compound  space group  system  method  remark  result  experimental value
chalcopyrite magnesium silicon arsenide  -  Pd dopant on a Mg site, on 1 of 16 sublattice sites  DD-RSH-CAM  doubtful  computed max. energy gap near EF 1.208 eV  undoped MgSiAs2 (I-42d): band gap = 1.83 eV
CaV₂O₅  P2₁/m  Ir dopant on a Ca site, on 1 of 4 sublattice sites  GW (G0W0@HSE06)  -  computed max. energy gap near EF 1.602 eV; computed HOMO-LUMO energy gap ΔEHL 1.602 eV  -
Ba₃Hf₂MnO₉  P3̄m1  -  HSE06 hybrid DFT  -  computed max. energy gap near EF 3.625 eV; computed HOMO-LUMO energy gap ΔEHL 3.625 eV; largest on-site spin moment 2.790 μB  -
TiPt₃S₃Se₅  Cm  neutral S-on-Se antisite defect (site 2 of 5), 24-atom host supercell  HSE06+D3(BJ)  -  computed max. energy gap near EF 0.643 eV; computed HOMO-LUMO energy gap ΔEHL 0.643 eV  -
Ag₂ZnSiTe₄  I4̄  Sb dopant on a Si site, 20% Sb doping  DD-r2SCANH  doubtful  computed max. energy gap near EF 0.640 eV; computed HOMO-LUMO energy gap ΔEHL 0.640 eV  -
Mg3CdSe4  P-43m  P substituting for Se, 1 in 16  DFT (PBEsol)  -  computed max. energy gap near EF 1.758 eV; computed HOMO-LUMO energy gap ΔEHL 0.000 eV  -
YAgW₂O₈  C2/m  neutral Ag-on-W antisite defect (4-fold site), 24-atom host supercell  HSE06 hybrid DFT  -  computed max. energy gap near EF 2.012 eV; computed HOMO-LUMO energy gap ΔEHL 0.346 eV; total spin magnetic moment of the cell 1 μB; largest on-site spin moment 0.264 μB  -
BaO₃  Aea2  P dopant on an O site (5-fold site), 8.33% P doping  RS-DDH  -  computed max. energy gap near EF 3.382 eV; computed HOMO-LUMO energy gap ΔEHL 3.382 eV; total spin magnetic moment of the cell 1 μB; largest on-site spin moment 0.118 μB  -
ScAl₂N₃  Cm  C dopant on a N site (site 2 of 6), 8.33% C doping  r2SCAN meta-GGA  -  computed max. energy gap near EF 2.186 eV; computed HOMO-LUMO energy gap ΔEHL 0.796 eV  -
Sc₄In₃N₇  Imm2  neutral H interstitial defect, 28-atom host supercell  DFT-LDA  -  computed max. energy gap near EF 1.016 eV; computed HOMO-LUMO energy gap ΔEHL 0.000 eV  -
LiCa₂TcH₆  Fm3̄m  Mo dopant on a Tc site, on 1 of 4 sublattice sites  DFT (PBEsol)  -  computed max. energy gap near EF 1.423 eV; computed HOMO-LUMO energy gap ΔEHL 0.000 eV  -
MgTiIrGa  F4̄3m  -  AM05  -  computed max. energy gap near EF 0.998 eV; computed HOMO-LUMO energy gap ΔEHL 0.998 eV  -